First-principles data

DFT (r2SCAN) predicts that KVTeO6 (P-31c) has a mean atomic volume of 14.9 Å³ per atom.
hybrid DFT (HSE06) gives rhombohedral PrIF₂ (R3̄m) (remark: 4f levels left out) a calculated minimum vertical gap between the valence and conduction bands of 4.76 eV.
r²SCAN+rVV10 gives rhombohedral RuPtP₈F₂₄ (213̄1) (R3m) a surface formation energy of 0.09 J/m2.
r²SCAN+rVV10 predicts that cubic In₅LiSe₈ (P4₃32) has a ΔE_f of -0.76 eV per atom.
DFT (r2SCAN) predicts that the (-111) surface of Cd31Be7Ga2S40 (P1) has a surface formation energy of 0.55 J/m2.
r²SCAN+U gives orthorhombic Mo₂NiO₇ (P2₁2₁2) a maximum local magnetic moment of 1.65 Bohr magnetons, a J_s of 0.00 T and a FM stabilisation energy against the most favourable competing order of -3 meV per magnetic atom.
r²SCAN+rVV10 gives cubic Sn₃Ru₈Ti₅ (Pm3̄m) a ΔE_f of -0.71 eV per atom.
r²SCAN+rVV10 predicts that trigonal InTl₃Ca₂N (011̄3) (P3m1) has a surface formation energy of 0.59 J/m2.
r²SCAN+rVV10 predicts that tetragonal Au₅K₂Cs₆Br₃ (P4/mmm) has a magnetization M of 0.00 μB/atom.
DFT (r2SCAN) predicts that a neutral N vacancy in InZr3N2 (P63/mmc) (N-rich) has an energy of formation of 3.74 eV.
G0W0 with the Wannier-Mott model (from r²SCAN) predicts that cubic Al₄Sb₃As (P4̄3m) (remark: with the binding by the Wannier-Mott model) has a lowest G₀W₀-BSE excitation energy at Q = 0 of 1.82 eV.
In the lab, NaBa4B3N6 (Im-3m) shows a volume of 17.72 Å³/atom (diffraction). DFT (PBEsol) gives NaBa4B3N6 (Im-3m) a mean atomic volume of 17.2 Å³ per atom.
DFT (r2SCAN) predicts that hexagonal Ni₂WP₄ (P6̄m2) has a magnetization M of 0.00 μB/atom.
DFT (r2SCAN) predicts that orthorhombic gallium fluoride (Cmcm) has a G-modulus of 48 GPa and a Young's modulus of elasticity of 108 GPa.
r²SCAN+rVV10 predicts that monoclinic K₂S₁₁ (C2) has a mean atomic volume of 26.5 Å³ per atom.
DFT (r2SCAN) predicts that hexagonal In₂CdN₂ (P6₃/mmc) has a magnetization M of 0.00 μB/atom.
hybrid DFT (HSE06) predicts that orthorhombic AcK₂F₅ (Cmcm) has a calculated bandgap of 8.02 eV.
In experiments on BaY2CuO5 (Pnma), the ordered moment is 0.55 μB (orthorhombic Pnma, for Cu, neutron diffraction). DFT (r2SCAN) gives Y-211 (Y211) a maximum local magnetic moment of 0.63 Bohr magnetons, a J_s of 0.00 T and a FM stabilisation energy against the most favourable competing order of -9 meV per magnetic atom.
Measurements on MgAl2O4 (Fd-3m) find a volume of 9.45 Å³/atom (diffraction). hybrid DFT (HSE06) predicts that calcium titanate-type magnesium aluminate has a mean atomic volume of 8.5 Å³ per atom.
DFT (r2SCAN) gives NiAs-type titanium monoantimonide a G-modulus of 47 GPa and a Young's modulus of elasticity of 120 GPa.
DFT (r2SCAN) gives orthorhombic potassium lanthanum fluoride (Pnma) a G-modulus of 27 GPa and a Young's modulus of elasticity of 70 GPa.
DFT (r2SCAN) gives trigonal Ta₆Yb₂C₇ (P3̄m1) a magnetization M of 0.00 μB/atom.
DFT (r2SCAN) predicts that trigonal Th₃BiCe₈O₂₄ (P3m1) has a bulk elastic modulus of 167 GPa.
DFT (r2SCAN) predicts that tetragonal Bi₂HgTa₄ (I4/mmm) has a density ρ of 13.38 g cm⁻³, an energy relative to competing phases of 20 meV per atom, a cohesive energy (E_coh) of 5.25 eV per atom and a D(E_F) of 0.40 per eV per atom.
DFT (r2SCAN) gives InIrO4 (Cmmm) a maximum local magnetic moment of 0.76 Bohr magnetons, a J_s of 0.00 T and a FM stabilisation energy against the most favourable competing order of -35 meV per magnetic atom.
DFT (r2SCAN) predicts that trigonal WIn₂O₆ (P321) has a magnetization M of 0.00 μB/atom.
DFT (r2SCAN) gives tetragonal Al₂ZnRu₃Ti₆ (I4/mmm) a magnetization M of 0.00 μB/atom.
hybrid DFT (HSE06) gives orthorhombic CuYS₂ (Pnma) a calculated bandgap of 2.66 eV.
learned potential, on a structure that it relaxed and DFT didn't gives the (10-14) surface of Sc2AsP (R-3m) (slab: large) an O adsorption energy from a machine-learned potential (geometry optimized with that potential, not DFT) of 0.10 eV.
DFT (r2SCAN) predicts that V2W13MoSnAs (I4mm) has a density ρ of 15.82 g cm⁻³, a cohesive energy (E_coh) of 6.96 eV per atom and a D(E_F) of 0.426 per eV per atom.
r²SCAN+rVV10 gives trigonal Te₂Se (P3̄m1) a magnetization M of 0.00 μB/atom.
DFT (r2SCAN) gives La2RuAl3 (P63/mmc) a magnetization M of 0.00 μB/atom.